Simulation summary

The (010) surface of AgCuSnSe3 (space group Cm) (4.1 Å film) was studied in PBEsol, where its computed smallest direct gap equals 0.608 eV.

Within HSE06, the (001) surface of scheelite-type RbTcO4 (space group I41/a) (13.1 Å film) is found to have a computed smallest direct gap of 4.902 eV.

Within HSE06@PBE, the ordered GeS0.5Te0.5(11-20) surface (space group R3m) (8.0 Å thick film) is found to have a computed smallest direct gap of 1.305 eV.

the germanium monosulfide(11-20) surface (space group R3m) (7.5 Å thick film) was studied in HSE06@PBE, where its computed smallest direct gap equals 1.464 eV. In experiments on bulk GeS (Pnma), the smallest direct gap is 1.6 eV (single crystal, room-temperature absorption).